Within r2SCAN, MnNi [P4/mmm] is found to have a spin magnetic moment of Mn of 3.78 μB and a spin magnetic moment of Ni of 1.01 μB. As measured, MnNi (tetragonal, P4/mmm) has an ordered moment of 4 μB (for Mn, 0 K).
SrTa2O6 [Pnma] was studied in SCAN, where its unit-cell edge length a equals 11.006 Å, its unit-cell parameter b equals 7.606 Å and its unit-cell parameter c equals 5.602 Å. Measurements on it find a = 11.013, b = 7.632, c = 5.621 Å (diffraction, on the paper's own axes).
CoCu2S4Sn [I-42m] was studied in r2SCAN+rVV10, where its binding energy per atom relative to free atoms equals 4.09 eV atom⁻¹.
rock salt NZr [Fm-3m] was studied in vdW-DF3-opt2, where its ΔH_f equals -1.98 eV atom⁻¹. As measured, NZr (Fm-3m) has a formation enthalpy of -367.8 kJ/mol, or -1.906 eV/atom (powder, combustion calorimetry).
AlB2-type HfB2 [P6/mmm] was studied in r2SCAN+D4, where its elastic stiffness c33 equals 466 GPa, its elastic stiffness c44 equals 276 GPa and its elastic stiffness c66 equals 284 GPa.
NaCl-type BrK was studied in HSE06, where its unit-cell edge length a equals 6.647 Å. In the lab, it shows a = 6.58 Å (rock-salt, powder X-ray diffraction).
Within BLYP, B6Ce [Pm-3m] is found to have an incompressibility of 159 GPa. As measured, it has a bulk modulus of 168 GPa (simple cubic hexaboride, 300 K, ultrasound).
Within BLYP, Be3Mn4O12SSi3 [P-43n] is found to have a ΔH_f of -2.40 eV atom⁻¹.
CdP4 [P21/c] was studied in PBE+D3, where its ΔH_f equals -0.08 eV atom⁻¹.
F4MgSr [P21] was studied in MS2, where its unit-cell edge length a equals 7.487 Å, its unit-cell parameter b equals 16.886 Å, its unit-cell parameter c equals 7.793 Å and its unit cell parameter beta equals 104.97 degrees.
Within LDA, orthorhombic GaLaO3 [Pnma] is found to have an incompressibility of 187 GPa. As measured, it has a bulk modulus of 172 GPa (isothermal equation of state from diffraction to 2.2 GPa).
Within HSE06, orthorhombic Al2O12W3 is found to have an elastic stiffness c33 of 149 GPa, an elastic stiffness c44 of 53.5 GPa and an elastic stiffness c66 of 38.6 GPa.
Within HSE06, ilmenite BiNaO3 is found to have a unit-cell edge length a of 5.561 Å and a unit-cell parameter c of 16.096 Å. As measured, it has a = 5.567, c = 15.989 Å (ilmenite, powder neutron diffraction).
Within PET-OMat, Reuss's bound at 300 K, on a structure that the potential relaxed and DFT didn't, post-perovskite CaO3Pt is found to have an incompressibility of 137 GPa.
Mn3Sn [P63/mmc] was studied in PBEsol, where its atomic volume equals 13.3 A^3/atom. Experimentally, Mn3Sn (P63/mmc) has a volume of 15.77 Å³/atom (diffraction).
Within PET-OMat (a learned potential that was trained on PBE), at its own relaxed structure and not DFT's, inverse Heusler CoFe2Si is found to have a ΔH_f of -0.37 eV atom⁻¹.
orthorhombic S2Si was studied in vdW-DF2, where its atomic volume equals 26.5 A^3/atom. In experiments on it, the volume is 24.96 Å³/atom (diffraction).
karrooite (MgO5Ti2) was studied in revPBE, where its ΔH_f equals -2.85 eV atom⁻¹. Measurements on it find a formation enthalpy of -2509 kJ/mol (298 K, NIST-JANAF thermochemical tables).
hexagonal close-packed Mg was studied in r2SCAN0 (remark: the same as without the splitting, since it has no polar mode), where its highest zone-center phonon frequency with LO-TO splitting equals 267 cm^-1.
zabuyelite (CLi2O3) [C2/c] was studied in optB86b-vdW, where its ΔH_f equals -2.01 eV atom⁻¹. When it is measured, the formation enthalpy is -289.7 kcal/mol (298 K).
Within PBE0, ZnSO4·7H2O [P212121] is found to have an atomic volume of 9.1 A^3/atom.
rock salt BrLi [Fm-3m] (r²SCAN-relaxed geometry) was studied in G0W0 from PBE, where its calculated band gap equals 7.36 eV. Experiment gives it an optical gap of 7.2 eV (lowest absorption peak).
Within vdW-DF3-opt2, double perovskite Ca3O6W is found to have a unit-cell edge length a of 5.515 Å, a unit-cell parameter b of 5.812 Å, a unit-cell parameter c of 9.673 Å and a unit cell parameter beta of 124.43 degrees. When it is measured, a = 5.54, b = 5.79 Å (powder XRD, on the paper's own axes).
Within HSEsol, LiYF4 [I41/a] (remark: the highest polar mode's) is found to have a zone-center TO phonon frequency of 441 cm^-1.